DFT results

Task: estimate the r²SCAN+U result for CaCu3Ge4O12 [Im-3].
Answer: incompressibility 235 GPa

Q: What does r2SCAN give for BiOsO4 [C2/c]?
A: The max. atomic moment is 1.12 μ_B, the volume magnetization μ_0M is 0.00 T and the energy gain of the FM state over the most stable alternative spin configuration is -208 meV per magnetic atom.

Task: estimate the r2SCAN result for Pt2Si [P-62m, hexagonal].
Answer: total magnetic moment per atom 0.00 μB/atom

Q: What does r2SCAN give for L10 MnIr?
A: The volume is 13.6 Å³ per atom.
As measured, it has a volume of 13.53 Å³/atom (diffraction).

Q: What does r²SCAN+U+rVV10 give for Cu3FeGaRh3O9 [P3m1]?
A: The formation energy with respect to competing phases is 25 meV per atom.

Task: estimate the r²SCAN+rVV10 result for a (10-3)-oriented ZrSe2S surface [P21/m, monoclinic].
Answer: surface energy γ 0.29 J m-2

Q: What does r²SCAN+rVV10 give for Zn2BeIn4Te9 [C2, monoclinic]?
A: The shear modulus G is 19 GPa and the elastic modulus is 47 GPa.

Task: estimate the r2SCAN result for LuSc3O6 [P1, triclinic].
Answer: total magnetic moment per atom 0.00 μB/atom

Task: estimate the r2SCAN result for La2Mg3N4 [P3m1, trigonal].
Answer: formation enthalpy -1.10 eV atom⁻¹

Q: What does r2SCAN give for Chevrel-phase YMo6Se8?
A: The total magnetic moment per atom is 0.00 μB/atom.

Task: estimate the r2SCAN result for NaInGe [P4/nmm, tetragonal].
Answer: crystallographic density D_x 4.63 g/cm^3, formation energy with respect to competing phases 64 meV per atom, atomization energy per atom 2.61 eV atom⁻¹ and DOS at the Fermi level 0.24 per eV per atom

Task: estimate the r²SCAN+U result for Li2FeF4 [Cmmm, orthorhombic].
Answer: shear modulus G 25 GPa and elastic modulus 69 GPa

Q: What does PBEsol give for FePtSi2 [Pmc21, orthorhombic]?
A: The shear modulus G is 110 GPa and the elastic modulus is 280 GPa.

Q: What does r²SCAN+rVV10 give for MgWMo2Se6 [P-1, triclinic] (ISPIN = 1)?
A: The formation enthalpy is -0.73 eV atom⁻¹.

Q: What does r²SCAN+rVV10 give for Ti3Cu3Sb4 [P21/c, monoclinic]?
A: The volume is 18.6 Å³ per atom.

Task: estimate the r2SCAN result for a (1-10)-oriented ordered Th7Hf3.5Ti0.5O22 surface [P1, triclinic].
Answer: surface energy γ 1.50 J m-2

Q: What does derived from DFT (r²SCAN) give for Li7Zr2O9 [Cm, monoclinic]?
A: The r2SCAN mean-field band gap underlying one-shot GW is 2.91 eV.

Q: What does PBEsol+DMFT at 600 K with a fixed double counting, paramagnetic give for V2CrC2 [I4/mmm, tetragonal] (double counting: fixed, bands: pbesol, kelvin: 600)?
A: The paramagnetic DMFT band gap is 0.0 eV, the maximum persistent local moment μ_loc (one Cartesian component, paramagnetic DMFT) is 2.79 μ_B and the largest single-axis instantaneous local moment from dynamical mean-field theory is 3.24 μ_B.

Q: What does r2SCAN give for Au2GaSi2 [Pmm2, orthorhombic]?
A: The formation enthalpy is 0.12 eV atom⁻¹.

Q: What does r²SCAN+U give for AgCuRhTiO4 [P4/nmm, tetragonal]?
A: The max. atomic moment is 0.41 μ_B, the volume magnetization μ_0M is 0.10 T, the abs((N_↑ − N_↓)/(N_↑ + N_↓)) at E_F is 100 % and the energy gain of the FM state over the most stable alternative spin configuration is 5 meV per magnetic atom.

Q: What does r2SCAN give for a (11-20)-oriented TlZn2AuO4 surface [R-3m, rhombohedral]?
A: The surface energy γ is 0.81 J m-2.

Task: estimate the r2SCAN result for LaF [C2, monoclinic].
Answer: crystallographic density D_x 6.04 g/cm^3, formation energy with respect to competing phases 33 meV per atom, atomization energy per atom 5.38 eV atom⁻¹ and DOS at the Fermi level 0.36 per eV per atom

Task: estimate the r2SCAN result for GaHfN2 [R-3m].
Answer: volume 13.8 Å³ per atom

Task: estimate the r2SCAN result for a (10-11)-oriented AlNb2N3 surface [P63/mmc, hexagonal].
Answer: surface energy γ 2.73 J m-2